DFT results

AgCl, (001) film, about 11 Å thick / LDA / ionization energy: 5.7 eV
ordered NbWSe3.5Te0.5 (Cm) / PBE+D3(BJ) / mean distance from Nb to its 6 nearest neighbours: 2.599 Å
Al5GaP3As3 (P3m1), neutral antisite gallium on the aluminum sublattice (site 3 of 5), 48-atom cell / r2SCAN / mean outward shift of the defect site's first shell of neighbours: 0.001 Å / largest shift of a host atom: 0.004 Å
(100) Ni2Pt surface (Immm), 6.7 Å film / SevenNet-l3i5 (machine-learned potential) / surface energy: 2.6 J/m2
ordered Hf0.5Zr0.5SnSe4, sheet / HSE06 (remark: doubtful: it includes the strain energy of another functional's geometry) / energy of mixing from Hf3ZrSe8 and ZrSn3Se8 as such sheets: 22.19 meV/atom
β-Si3N4, oxygen substituting for nitrogen (site 1 of 2), 3.12% O / PBEsol / lattice constant a: 7.618 Å / lattice constant c: 2.928 Å / mean distance from the doped site to its 3 nearest neighbours: 1.804 Å / change in volume per atom: 0.350 %
AgFe3 (Pm-3m) / r2SCAN / density of states within about 0.4 eV of the Fermi level: 0.872 states/eV per atom / spin polarisation near the Fermi level: -68.93 % / largest spin moment on one atom: 2.996 μB
(010) Cr2Nb2CN surface (P21/m), 6.1 Å film / HSE06 (remark: doubtful: this k-mesh is coarse for a metal) / work function: 3.7 eV
Nb2CAs MAX phase (P63/mmc), neutral vacancy on the arsenic sublattice, 32-atom cell / r2SCAN+rVV10 / density of states within about 0.4 eV of the Fermi level: 0.376 states/eV per atom
(11-20) AlB2P3 surface (P3m1), 8.5 Å film / PBE / calculated band gap: 0.5 eV
L12 Ir3Hf, neutral antisite iridium on the hafnium sublattice, 32-atom cell, Hf-rich / PET-OMAD-S (machine-learned potential) / formation energy: 4.6 eV
YbGePI (R3m), sheet, 1 layer / rev-vdW-DF2 (remark: doubtful; 4f levels left out) / electron affinity: 4.8 eV
SrAgCoAs2 (P4/nmm), (100) surface, 6.5 Å film / vdW-DF-C09 / density of states within about 0.2 eV of the Fermi level: 0.592 states/eV per atom
alpha-CsCl (Pm-3m) / PBEsol / lattice constant a: 4.063 Å / density: 4.168 g/cm³ / mean distance to the nearest neighbour: 3.519 Å / mean distance from Cl to its 8 nearest neighbours: 3.519 Å; vs measured: a = 4.11 Å (CsCl type, form stable below 445 C), density = 3.995 g/cm³ (single crystal)
ordered Mg0.5Zn0.5Se (P-4m2), iron substituting for magnesium, 25% Fe / HSE06 (remark: doubtful) / calculated widest gap near the Fermi level: 2.563 eV
cubic perovskite MgRbF3 (Pm-3m) / PET-MAD-S 1.6+D3(BJ) (machine-learned potential) / volume: 13 Å³/atom
ordered Cs0.5Li0.5Br (P4/nmm) / PBE / lattice constant a: 5.229 Å / lattice constant c: 10.12 Å / density: 3.595 g/cm³ / mean distance to the nearest neighbour: 2.870 Å / shortest distance between two atoms: 2.518 Å
Cu2SnS3 (Cc), (010) surface, 5.7 Å film / r2SCAN / ionization energy: 5.0 eV; vs measured: Cu2SnS3 (Cc): ionisation energy = 5.18 eV (powder, photoemission yield spectroscopy)
ordered Ge0.25Si0.75 (C2/m), neutral silicon self-interstitial, 32-atom cell / GFN1-xTB (tight binding) / calculated gap between filled and empty levels: 0.000 eV
6R-PbI2 (R-3m) / revPBE+D3(BJ) / mean electron effective mass: 0.35 m_e
ordered Ba0.5Ca0.5Al2Ga2 (Cmmm) / MACE-MPA-0 (machine-learned potential) / volume: 22 Å³/atom
(10-10) MgSr2H6 surface (P-3m1), 18.7 Å film / PBE0@PBE / ionization energy: 3.8 eV
(11-20) Ag2BaS2 surface (P-3m1), 8.8 Å film / PBE+D3 / surface energy: 0.7 J/m2
Mg2AsI (P3m1), (11-20) surface, 4.1 Å film / PBEsol / ionization energy: 5.1 eV
MoPI (P63mc) / r2SCAN / density of states within about 0.2 eV of the Fermi level: 0.247 states/eV per atom
(110) L10 PdNi surface, 7.5 Å film / r2SCAN / density of states within about 0.2 eV of the Fermi level: 1.198 states/eV per atom / spin polarisation near the Fermi level: -74.57 % / largest spin moment on one atom: 1.058 μB
MoWTaN3 (R3), niobium substituting for tungsten, under +0.75% of biaxial strain in the (0001) plane, 1 in 4 / PBE / substitution energy: -2.2 eV
ZrNCl (R-3m), sulfur substituting for chlorine, 1 in 8 / LAK / net spin moment of the cell: 0.963 μB / largest spin moment on one atom: 0.209 μB
Pb15SbS16 (R3m) / PBEsol / lattice constant a: 16.66 Å / lattice constant c: 10.21 Å
Al4Ni3Pt (R3) / PBEsol / lattice constant a: 6.584 Å / lattice constant c: 8.104 Å
(110) CoSi2 surface (P4/mmm), 9.5 Å film / PBEsol / density of states within about 0.2 eV of the Fermi level: 0.479 states/eV per atom / largest spin moment on one atom: 0.000 μB
ScGaN2 (P3m1), (11-20) surface, 8.5 Å film / PET-OMat-S (machine-learned potential) / surface energy: 1.3 J/m2